## ordered TiSi0.75Ge0.25 [Cmmm, orthorhombic], applied [010]–[001] shear of +2.4%
DFT-PBEsol results
theoretical band gap Eg: 0.00 eV

## ordered NaMg0.5Cd0.5 [P63/mmc, hexagonal]
DFT (LDA) results
B0: 22 GPa

## ordered Si0.5Sn0.5 [P-3m1, trigonal]
MS2 results
V/N: 26.8 Å³/atom

## YAl3O6 [R3]
LAK results
remark: doubtful: it includes the strain energy of another functional's geometry
E_form: -3.39 eV/atom

## Y3TaO7 [Cmcm, orthorhombic], biaxially strained by -2% in the (001) plane
DFT-PBE results
V/N: 13.1 Å³/atom
experimental value: unstrained Y3TaO7 (C2221): volume 13.17 Å³/atom (diffraction)

## MnFe4B2P [I4/mcm]
MS2 results
net magnetic moment μ: 1.14 μB per atom
experimental value: MnFe4B2P (alloy, tetragonal Cr5B3 type, I4/mcm): saturation moment per atom 0.9387 μB (5 K, SQUID magnetometry)

## TaNbW5Mo [R3m, rhombohedral], biaxially strained by -1.6% in the (0001) plane
DFT-r2SCAN results
theoretical band gap Eg: 0.00 eV

## t-Te
DFT-PBE results
B0: 22 GPa
experimental value: bulk modulus 23 GPa (298 K, isothermal)

## MgCu3S2Se2 [P3m1, trigonal]
DFT-PBEsol results
mass density: 4.642 g/cm³
average nearest-neighbor distance: 2.281 Å
lattice constant a: 3.774 Å
lattice parameter c: 12.67 Å
mean distance d_avg of the 4 nearest atoms from the Cu site: 2.316 Å

## Ag4FeF7 [F-43m, cubic]
PBE+U results
E_form: -1.67 eV/atom

## NiAs-type RhTe
DFT-PBEsol results
lowest ω_opt(Γ) (< 0 if imaginary): 80.09 cm-1

## HfWSbP [Imm2, orthorhombic], +2.4% biaxial (001) strain at constant perpendicular cell length
PET-MAD-S 1.6 (machine-learned potential) results
E_strained − E_unstrained: 23.97 meV atom⁻¹
average in-plane stress (tensile positive): 8.043 GPa

## ordered Mg0.5Zn0.5O [P3m1, trigonal], biaxially strained by +1% in the (0001) plane
GLLB-SC results
CBM effective mass: 0.33 m_e

## ScInN2 [C2/m], -0.8% biaxial strain in the (001) plane
DFT-PBE results
lattice constant a: 10.73 Å
lattice parameter b: 3.244 Å
lattice parameter c: 5.671 Å
mass density: 6.393 g/cm³
average nearest-neighbor distance: 2.267 Å
min. Sc–1NN distance: 2.237 Å

## ordered Sn0.5Si2.5N4 [R-3m, rhombohedral]
DFT-PBEsol results
V/N: 9.1 Å³/atom

## Cd2ZnCl6 [P-3m1, trigonal], +3% [11-20] uniaxial strain
r²SCAN+D3(BJ) results
⟨ε⊥⟩: -0.994 %